Mg3PAs [Cmme] by revPBE → theoretical VBM–CBM gap 0.56 eV
orthorhombic potassium metaniobate by optB88-vdW → mean atomic volume 13.2 Å³/atom [experiment: volume = 12.94 Å³/atom (diffraction)]
Pb3HgMgTe5 [R3m], uniaxial [0001] strain of +0.8% by DFT-PBE → mean atomic volume 32.5 Å³/atom
Fe3Rh3AsP2 [Pm], uniaxial [010] strain of +0.75% by DFT-PBE → mean atomic volume 13.1 Å³/atom